DFT results

r²SCAN+D4 gives a (001) film of KI (about 10 Å thick, with Na for the outermost K) a calculated E_gap of 4.26 eV.
HSE06@PBE gives a GeSiN₂O(010) slab [Cc] (11.2-Å-thick slab) a calculated E_gap of 3.89 eV.
RPBE gives the (110) surface of ZrTiS2 [P4mm] (7.4 Å film) a calculated E_gap of 0.00 eV.
PBEsol gives a (010)-oriented surface of Ba₃Al₂Si₂ (barium aluminum silicide) [Immm] (10.0-Å-thick slab) a calculated E_gap of 0.00 eV.
HSE06@PBE predicts that the (010) surface of cotunnite (PbCl2) [Pnma] (4.5 Å film) has a calculated E_gap of 4.13 eV. As measured, PbCl2 (Pnma) has a band gap of 4.86 eV (probably a direct gap, at an unstated temperature, from optical spectra, on microcrystals embedded in NaCl).
HSE06@PBE gives an ordered Mg₀.₅Zn₀.₅O(11-20) slab [P3m1] (9.9-Å-thick slab) a calculated E_gap of 3.75 eV. In experiments on Mg0.5Zn0.5O (alloy, P63mc), the band gap is 4.5 eV (film).
PBEsol gives Ga₂Al₂AsP₃ [Fmm2] a calculated E_gap of 1.28 eV.
HSE06@PBE gives a β-CsCl(001) slab (6.9-Å-thick slab) a calculated E_gap of 5.88 eV. When bulk CsCl (CsCl type, Pm-3m) is measured, the band gap is 8.3 eV (mostly low-temperature values).
TPSS predicts that HfTaRe [Imma] has a calculated E_gap of 0.00 eV.
LDA gives a 2D slab of beta-Nb₃Br₈ (3-layer slab) a calculated E_gap of 0.00 eV. In experiments on bulk Nb3Br8 (layer-dimerized low-temperature phase, R-3m), the optical gap is 0.37 eV (single crystal, FTIR transmission spectroscopy).
vdW-DF-cx gives a C40 TaSi₂(0001) slab (11.0-Å-thick slab) a calculated E_gap of 0.00 eV. In experiments on bulk TaSi2 (P6422), the band gap is 0 eV (a metal, no gap).
r2SCAN gives In₂GaAl₃Sb₆ (indium gallium aluminum antimonide) [Cm] a calculated E_gap of 0.80 eV.